DFT results

AlSnTe3 (space group P-31m), +2% biaxial strain in the (0001) plane | DFT-r2SCAN | theoretical band gap Eg 0.51 eV
PtAu (space group Pmmn) | DFT-r2SCAN | theoretical band gap Eg 0.00 eV; vs experiment: Au0.5Pt0.5 (alloy): band gap 0 eV (metallic, no gap)
monoclinic CdP₂Sb₂Si₂Zn (space group No. 5) | DFT-HSE06 | theoretical band gap Eg 1.03 eV
rhombohedral SSeW (space group No. 160), under 6 GPa | DD-RSH-CAM | theoretical band gap Eg 1.11 eV; vs experiment: SSeW (R3m): optical gap 1.84 eV (film, 1 layer, photoluminescence band centre)
cinnabar-type HgSe | MGGAC | theoretical band gap Eg 1.68 eV; vs experiment: HgSe (F-43m): band gap 0.0 eV (zero-gap material)
trigonal InNaSe₂ (space group No. 164), -1% (0001) biaxial strain | DFT-HSE06 | theoretical band gap Eg 1.98 eV
tetragonal AsLaO₄ (space group No. 141) | DFT-HSE06 | theoretical band gap Eg 6.00 eV
Li2TlGaTe4 (space group I-4), -2% uniaxial strain along [001] | mBJ | theoretical band gap Eg 1.39 eV
inverse perovskite InNSc₃, -3.6% [110] uniaxial strain, lateral dimensions fixed | DFT-HSE06 | theoretical band gap Eg 0.00 eV
trigonal MgO₂Zn (space group No. 156), +2% (0001) biaxial strain | DFT-PBEsol | theoretical band gap Eg 1.59 eV; vs experiment: Mg0.5Zn0.5O (alloy): band gap 4.5 eV (film, metastable solid solution)
MgV2O6 (space group C2/m) | DFT-HSE06 (remark: doubtful: a label or description may not fit the structure that was computed) | theoretical band gap Eg 4.10 eV
monoclinic AsCa₂ClI₂Mg (space group No. 6) | DFT-PBEsol | theoretical band gap Eg 1.13 eV